compound & symmetry & method & computed VBM–CBM gap [eV] & expt. \\
\hline
CdP$_2$ & C222$_1$, #20 & HSEsol & 2.11 & CdP2 (P43212): band gap = 2.02 eV (single crystal, 293 K) \\
PbSi$_2$Se$_2$ & P-3m1, #164 & HSE06 & 1.11 & - \\